| Compound | Symmetry | Case | Method | Remark | Highest-frequency Γ mode without LO–TO splitting [1/cm] | experiment |
|---|---|---|---|---|---|---|
| YK2O6Cl | Fm-3m | - | r2SCAN+D3(BJ)-ATM | without LO-TO splitting | 735 | - |
| InWO4 | P21/c | - | DFT-PBEsol | without LO-TO splitting | 763 | - |
| γ-MoC | P-6m2 | +1% biaxial strain in the (0001) plane | PET-OMAD-S (machine-learned potential) | without LO-TO splitting | 581 | - |
| HgNiYSi2 | I-4m2 | - | DFT (LDA) | without LO-TO splitting | 493 | - |
| AlNb2Ru3 | P4/mmm | - | DFT-PBEsol | without LO-TO splitting | 349 | - |
| AgCsAsCl6 | C2 | +1% uniaxial strain along [001] | PET-OMAD-S (machine-learned potential) | without LO-TO splitting | 273 | - |
| AuNaTe | F-43m | - | DFT-PBEsol | without LO-TO splitting | 186 | - |
| rock-salt GaN | - | +4.5% biaxial strain in the (110) plane | DFT-r2SCAN | without LO-TO splitting | 207 | unstrained GaN (F-43m): highest zone-centre phonon = 552 cm⁻¹ |
| ordered Mg0.5Cd0.5Se | P-4m2 | - | PET-OMat-S (machine-learned potential) | without LO-TO splitting | 301 | - |
| zinc-blende MgSe | F-43m | - | DFT-PBEsol | without LO-TO splitting | 271 | - |
| Li3AgI4 | I-42m | - | DFT-PBEsol | without LO-TO splitting | 314 | - |
| SnCoMg2 | P63/mmc | +1% uniaxial strain along [11-20] | DFT-HSE06 | without LO-TO splitting | 294 | - |
| ferroelectric orthorhombic HfO2 | - | -1% uniaxial strain along [010] | DFT-r2SCAN | without LO-TO splitting | 761 | unstrained HfO2 (monoclinic, P21/c): highest zone-centre phonon = 774 cm⁻¹ (highest Raman-active mode, Raman spectroscopy) |
| YAu3Ge | P4mm | - | DFT-PBEsol | without LO-TO splitting | 266 | - |
| Co3HfB | Pm-3m | - | MACE-MPA-0 (machine-learned potential) | without LO-TO splitting | 631 | - |
| AuLiH2 | R-3m | - | DFT (LDA) | without LO-TO splitting | 2013 | - |
| GaPd2La2As | P-6m2 | - | PET-OMAD-S (machine-learned potential) | without LO-TO splitting | 200 | - |
| Zn3Pt | P4/mmm | - | DFT-PBEsol | without LO-TO splitting | 187 | - |
| L12-ordered PtFe3 | - | -1.2% biaxial strain in the (110) plane | DFT-r2SCAN | without LO-TO splitting | 284 | - |
| HgPbSeTe | P-6m2 | - | r2SCAN+rVV10 | without LO-TO splitting | 154 | - |
| Y2Ni2Te | P-6m2 | -2% biaxial strain in the (0001) plane | SevenNet-0 (machine-learned potential) | without LO-TO splitting | 210 | - |
| HfSe3 | P21/m | - | optB88-vdW | without LO-TO splitting | 268 | highest zone-centre phonon = 295 cm⁻¹ (298 K, Ag mode, Raman) |
| rutile GeO2 | P42/mnm | +1% uniaxial strain along [110] | DFT-PBEsol | without LO-TO splitting | 808 | unstrained GeO2 (rutile-type, P42/mnm): highest zone-centre phonon = 873 cm⁻¹ (300 K, micro-Raman spectroscopy) |
| Al2BAs3 | I-4m2 | +1.5% biaxial strain in the (001) plane | DFT-PBEsol | without LO-TO splitting | 570 | - |
| AlPS3Se | P1 | +1.6% biaxial strain in the (001) plane | DFT-PBEsol | without LO-TO splitting | 533 | - |
| Zn4MgS3Te2 | Imm2 | -2% uniaxial strain along [100] | DFT-r2SCAN | without LO-TO splitting | 359 | - |
| HfSnO3 | R3m | -4.5% biaxial strain in the (0001) plane | DFT-r2SCAN | without LO-TO splitting | 683 | - |
| RhCo2Fe | I-4m2 | at 4 GPa | SevenNet-l3i5 (machine-learned potential) | without LO-TO splitting | 269 | - |
| AgPdY2 | P4/mmm | - | DFT-PBEsol | without LO-TO splitting | 176 | - |
| SnGe4Se4Te | R3m | - | SevenNet-l3i5 (machine-learned potential) | without LO-TO splitting | 197 | - |
| FeNaO3 | R-3 | - | DFT-PBEsol | without LO-TO splitting | 660 | - |
| TaLaBa2O6 | R-3 | -3% biaxial strain in the (0001) plane, other dimensions held | r2SCAN+D3(BJ)-ATM | without LO-TO splitting | 852 | - |